Q: What does MACE-MPA-0 (machine-learned potential) give for AuCaP [P6_3/mmc]?
A: The lowest Γ-point phonon frequency excluding acoustic modes (imaginary reported as negative) is 57.70 cm⁻¹.

Task: estimate the r²SCAN result for BeCd2Zn2Se5 [Imm2].
Answer: mean atomic volume 24 Å3/atom

Task: estimate the TASK result for MgSr2Se3 [P-3m1].
Answer: conduction-band effective mass 0.42 m_e

Q: What does r2SCAN+rVV10 give for PtNO2F6 [Cmmm]?
A: The mean atomic volume is 12 Å3/atom.

Q: What does LDA give for LaCuAl6 [P4/mmm]?
A: The mean density of states in a window of roughly ±0.2 eV centred on E_F is 0.270 states/eV per atom.

Task: estimate the r2SCAN+D3(BJ) result for Sn3Se4Te2 [P3m1] (at 3 GPa) (remark: without LO-TO splitting).
Answer: highest Γ-point phonon frequency 248 cm⁻¹

Task: estimate the GGA-PBEsol result for InZnPtBa [R3m].
Answer: mean atomic volume 26 Å3/atom

Task: estimate the r²SCAN result for Ac2SH4 [R-3m].
Answer: static k value 13

Task: estimate the r2SCAN+D3(BJ) result for 2H-tungsten disulfide [P6_3/mmc] (+1% uniaxial strain along [1-100]).
Answer: total energy per atom referenced to zero strain 1.300 meV/atom and uniaxial stress σ (positive in tension) 2.364 GPa

Task: estimate the SevenNet-l3i5+D3(BJ) (machine-learned potential) result for BaCaF2 [R-3m] (-0.8% uniaxial strain along [11-20]).
Answer: mean atomic volume 25 Å3/atom

Q: What does GGA-PBEsol give for ZrNb4 [C2/m] (on the lattice of TiNb4)?
A: The mean density of states in a window of roughly ±0.2 eV centred on E_F is 1.535 states/eV per atom.

Q: What does GGA-PBEsol give for ordered Hf0.5Zr0.5Ir2Ga [Cmmm]?
A: The mean atomic volume is 15 Å3/atom.

Q: What does r2SCAN+D3(BJ) give for beta-cristobalite silica [I-42d] (+4.5% biaxial strain in the (110) plane)?
A: The mean atomic volume is 16 Å3/atom.
When unstrained SiO2 (P3221) is measured, the volume is 12.56 Å³/atom (298 K, diffraction).

Task: estimate the r²SCAN result for ZnMg2O3 [Cc] (-1.2% biaxial strain in the (001) plane).
Answer: theoretical min. direct gap 3.120 eV

Task: estimate the AM05 result for Mo3Rh2Cu3 [Amm2].
Answer: theoretical bandgap 0.0 eV

Q: What does r²SCAN give for CuNO3 (copper(I) nitrate) [R-3c]?
A: The lowest Γ-point phonon frequency excluding acoustic modes (imaginary reported as negative) is 108.3 cm⁻¹.

Task: estimate the SevenNet-0 (machine-learned potential) result for RuVNb4 [P4/mmm].
Answer: lowest Γ-point phonon frequency excluding acoustic modes (imaginary reported as negative) -101.0 cm⁻¹

Q: What does rVV10 give for Ge3S5Se [Cm]?
A: The formation enthalpy is -0.3 eV per atom.

Task: estimate the r²SCAN result for K2In2Si3GeO12 [P1].
Answer: static k value 7

Task: estimate the GGA-PBEsol result for Cu2YbSi2 [I4/mmm].
Answer: formation enthalpy -0.5 eV per atom

Q: What does r2SCAN+rVV10 give for Sb2Se2Te [R-3m] (+3% shear strain between [11-20] and [0001])?
A: The theoretical bandgap is 0.5 eV.

Task: estimate the GGA-PBEsol result for cristobalite-type PNO [I2_12_12_1] (-2% biaxial strain in the (010) plane).
Answer: total energy per atom referenced to zero strain 5.948 meV/atom and mean in-plane stress σ_∥ (positive = tensile) -3.690 GPa

Q: What does PBEsol+D3(BJ) give for ordered AuGa0.5Al0.5Se2 [I-42m]?
A: The lowest Γ-point phonon frequency excluding acoustic modes (imaginary reported as negative) is -36.48 cm⁻¹.

Task: estimate the rMS-RPBEl result for Sc2S [P63mc].
Answer: theoretical bandgap 0.0 eV